Calculated properties

GGA-PBEsol gives Fe3GaZn2 (P6/mmm) (remark: not the ground state) a magnetization M of 0.00 μ_B/atom. LDA gives 1T-VSe2 (+2% strain along the [0001] axis, no transverse cell relaxation) a magnetization M of 0.00 μ_B/atom. LDA gives MgCuZn3O5 (Imm2, #44) a magnetization M of 0.09 μ_B/atom. OFR2 predicts that NaPVO4 (I-4, #82) has a magnetization M of 0.43 μ_B/atom. r²SCAN predicts that HfFe5 (F-43m, #216) (external pressure of 5 GPa) has a magnetization M of 1.94 μ_B/atom. In experiments on MnFe2Ge (alloy, P63/mmc), the saturation moment per atom is 1.375 μB (saturation magnetization). PBEsol+SOC gives MnFe2Ge (Fm-3m) a magnetization M of 0.75 μ_B/atom. GGA-PBEsol predicts that CrCu3Te4 (P-43m, #215) has a magnetization M of 0.12 μ_B/atom. GGA-PBEsol predicts that half-Heusler ErPtBi (keeping the ErPtSb lattice) has a magnetization M of 0.92 μ_B/atom. HSE06 gives FeNi2Ge (Fm-3m, #225) a magnetization M of 0.92 μ_B/atom. HSE06 gives Mn2AlB2 MAB phase (Cmmm) a magnetization M of 0.20 μ_B/atom. r²SCAN+D3(BJ)-ATM predicts that LiRhF6 (R-3) has a magnetization M of 0.25 μ_B/atom. Experimentally, Mn4N (Pm-3m) has a saturation moment per atom of 0.192 μB (0 K). GGA-PBEsol gives antiperovskite Mn4N (Pm-3m) a magnetization M of 0.31 μ_B/atom. MVS gives CoCrF6 (R-3, #148) (remark: not the ground state) a magnetization M of 0.79 μ_B/atom. HSE06 gives FeCo3Ni2Zn2N2 (Fmmm, #69) a magnetization M of 0.74 μ_B/atom. SCAN predicts that RbCrTeS (Cm, #8) has a magnetization M of 0.75 μ_B/atom. r²SCAN gives FeAl (Imma, #74) (external pressure of 6 GPa) (remark: doubtful: the cells may differ in a second way, such as a distortion that only some of them made, so their differences needn't come from the stated change) a magnetization M of 1.05 μ_B/atom. LDA predicts that Fe6ZnGe (P4/mmm) has a magnetization M of 1.59 μ_B/atom. WC gives Gd3GaO (Pm-3m, #221) (under uniaxial strain of -3.6% in the [001] direction) (remark: not the ground state) a magnetization M of 4.26 μ_B/atom. WC predicts that GaPV2O8 (C2/m, #12) (keeping the AlGaV2O8 lattice) has a magnetization M of 0.17 μ_B/atom. rVV10 gives γ′-Co4N (under biaxial strain of +2.4% in the (001) plane, other dimensions fixed) a magnetization M of 1.28 μ_B/atom. GGA-PBEsol gives Cs2KRuH6 (Fm-3m) a magnetization M of 0.10 μ_B/atom. BEEF-vdW gives CoIrAg (I4mm, #107) a magnetization M of 0.75 μ_B/atom. vdW-DF2 gives wolframite-type NiWO4 (biaxial ε∥ = -3%, (100) plane) (remark: not the ground state) a magnetization M of 0.33 μ_B/atom. HISS predicts that ScCo3B (Pm-3m, #221) has a magnetization M of 1.01 μ_B/atom. PBEsol+SOC predicts that ReFeB2 (Amm2) (on the lattice of MnFeB2) has a magnetization M of 0.31 μ_B/atom. r²SCAN-L gives CuSiO3 (Pmma, #51) (biaxial ε∥ = +0.5%, (001) plane) (remark: not the ground state) a magnetization M of 0.20 μ_B/atom. GGA-PBEsol gives ZrCoCuZn (F-43m, #216) a magnetization M of 0.09 μ_B/atom. optB88-vdW gives TiV2Mn3 (P4/mmm, #123) (remark: doubtful) a magnetization M of 0.11 μ_B/atom. r²SCAN predicts that HfFeIrZn (F-43m) (remark: doubtful: the run may have ended in a false, metastable or unconverged electronic or spin state) has a magnetization M of 0.48 μ_B/atom. r²SCAN predicts that PuCl3 (P63/m, #176) has a magnetization M of 1.25 μ_B/atom. HSE06 predicts that W3Co (Pm-3n) (on the lattice of V3Co) has a magnetization M of 0.61 μ_B/atom. LDA predicts that Mo2Co3Ni (P-6m2, #187) has a magnetization M of 0.30 μ_B/atom.